First-principles data

compound, symmetry, case, functional, remark, result, observed
Zn3MoN4, Pmn21, -, GGA-PBEsol, -, lowest optical phonon at the zone centre (negative if imaginary) 104.2 cm⁻¹; mean electronic relative permittivity 7.808; long-wavelength refractive index (mean over directions) 2.794, -
SrAgRhH6, F-43m, -, PET-OMAD-S (machine-learned potential), -, shear modulus (Hill average) 20.55 GPa; Young's modulus (Hill average) 54.82 GPa; elastic constant C11 83.19 GPa; elastic constant C12 40.90 GPa; elastic constant C44 20.16 GPa; Poisson's ratio (Hill average) 0.334, -
BaSiN2, I-42d, "biaxial ε∥ = +0.8%, (110) plane", evGW0@r2SCAN, -, calculated smallest direct gap 3.715 eV, "unstrained BaSiN2 (Cmce): band gap 4.1 eV (powder, diffuse reflectance)"
LiAuH2, R-3m, -1% [11-20] uniaxial strain, r²SCAN, without LO-TO splitting, highest zone-center phonon 2053 cm⁻¹, -
ordered Mg0.5Cd0.5CuO2, R3m, -, GGA-PBEsol, doubtful, formation energy -1.1 eV per atom, -
HfRu2Al, R-3m, -, AM05, -, density of states within about 0.4 eV of the Fermi level 0.823 states/eV per atom, -
BeCuP, P6_3mc, -, HSE, -, calculated smallest direct gap 2.139 eV, -
YErC4, Cmmm, on the lattice of LaYC4, PET-OMat-S (machine-learned potential), without LO-TO splitting, highest zone-center phonon 1582 cm⁻¹, -
MnO, Cmc2_1, -, SCAN+rVV10, -, largest spin moment on one atom 4.253 μB, MnO (Fm-3m): ordered moment 4.79 μB (for Mn)
TaInSe2, P-6m2, -, r²SCAN, -, formation energy -0.7 eV per atom, -
AlTaO4, I4_1md, -, HSE, -, calculated smallest direct gap 4.279 eV, -
ordered Zr0.5Ti0.5GeO4, I-4, -, HSE06+BSE, -, binding energy of the lowest direct exciton 0.626 eV; energy of the lowest bright exciton 3.744 eV; refractive index at 589 nm with excitons 2.354, -
Pb5SnS5Se, P3m1, "(0001) in-plane biaxial strain of +3.6%, no out-of-plane cell relaxation", r²SCAN, -, mean distance to the nearest neighbour 2.951 Å; shortest distance from Se to its first shell of neighbours 3.025 Å; longest distance from Se to its first shell of neighbours 3.190 Å, -
InP, P6_3/mmc, under 2 GPa pressure, r²SCAN, -, lattice constant a 3.824 Å; lattice constant c 6.504 Å; density 5.878 g/cm³; mean distance to the nearest neighbour 2.742 Å; mean distance from the In site to its 6 nearest neighbours 2.742 Å, InP (F-43m) at ambient pressure: density 4.8 g/cm³ (given as specific gravity)
rutile RuO2, -, +0.5% [100] uniaxial strain, HSE12s, -, calculated band gap 0.0 eV, "unstrained RuO2 (rutile, P42/mnm): band gap 0 eV (metallic, no gap)"
TiRhAl2, P-6m2, on the lattice of TiAgAl2, HSE, -, calculated band gap 0.0 eV, -
FeCoNi2, P4/mmm, +1% biaxial strain in the (001) plane, LDA, -, calculated band gap 0.0 eV, -
SbGaPAs, R3m, -, PET-MAD-S 1.6 (machine-learned potential), without LO-TO splitting, highest zone-center phonon 387 cm⁻¹, -
TiPdAl, P6_3/mmc, "biaxial ε∥ = +1%, (0001) plane", r2SCAN+SOC, -, "density of states within about 0.2 eV of the Fermi level 0.677 states/eV per atom; energy relative to the unstrained cell 2.300 meV/atom; mean in-plane stress, positive in tension 2.631 GPa", -
GeGa4STe6, P-3m1, -, r2SCAN+rVV10, -, density 6.097 g/cm³; mean distance to the nearest neighbour 2.739 Å; lattice constant a 3.974 Å; lattice constant c 22.89 Å; mean distance from the Ga site to its 6 nearest neighbours 2.800 Å, -
RbMg4Sb3, P4/mmm, -, HSE, without LO-TO splitting, highest zone-center phonon 278 cm⁻¹, -
CaCo2Ge2, I4/mmm, on the lattice of BaCo2Ge2, r²SCAN, -, calculated band gap 0.0 eV, -
RbCuS, I4/mmm, -, HSE, -, calculated band gap 2.6 eV, -
ordered ZnGe0.5Si0.5P2, I-4, -, r2SCAN+D3(BJ)-ATM, -, calculated band gap 1.4 eV, -
NiAu2In, P4/mmm, -, r²SCAN, -, volume 17 Å³ per atom, -
Cd5OS4, I-4m2, -, RS-DDH, -, calculated smallest direct gap 1.884 eV, -
Ga4AsSb3, I-42m, -, r²SCAN, -, lattice constant a 6.019 Å; lattice constant c 12.02 Å; density 5.485 g/cm³; mean distance to the nearest neighbour 2.546 Å, -
ordered Mg0.75Zn0.25S0.25Te0.75, R3m, -, evGW0@r2SCAN, -, calculated smallest direct gap 3.107 eV, -
ordered Sn0.5Ge0.5Te, P4/mmm, -, r²SCAN, -, volume 29 Å³ per atom, -
HfPdIn, P6_3/mmc, -, r2SCAN+SOC, -, formation energy -0.5 eV per atom, -
Hf4VRu, P4/mmm, -, GGA-PBEsol, not the ground state, elastic constant C13 95.35 GPa; elastic constant C33 170.1 GPa; elastic constant C44 41.21 GPa; largest spin moment on one atom 1.548 μB; Drude plasma energy (mean over directions) 4.102 eV; Drude plasma energy (in the basal plane) 4.631 eV, -
TaCoCu4, F-43m, on the lattice of TaIrCu4, PBEsol+SOC, -, magnetic moment 0.0 μB per atom, -